PBE0@PBE run on lithium orthosilicate [Cmcm, #63] finished: calculated lowest direct bandgap = 8.008 eV
rSCAN run on GeSi3O8 [Pmmm, #47] finished: calculated lowest direct bandgap = 4.679 eV
mBJ run on TiSi2O6 [C222, #21] finished: calculated lowest direct bandgap = 5.207 eV
DFT-HSE06 run on CsPbBr2Cl [P4/mmm, #123] finished: calculated lowest direct bandgap = 1.917 eV; vs expt.: CsPbBr2Cl (alloy, Pnma): band gap 2.59 eV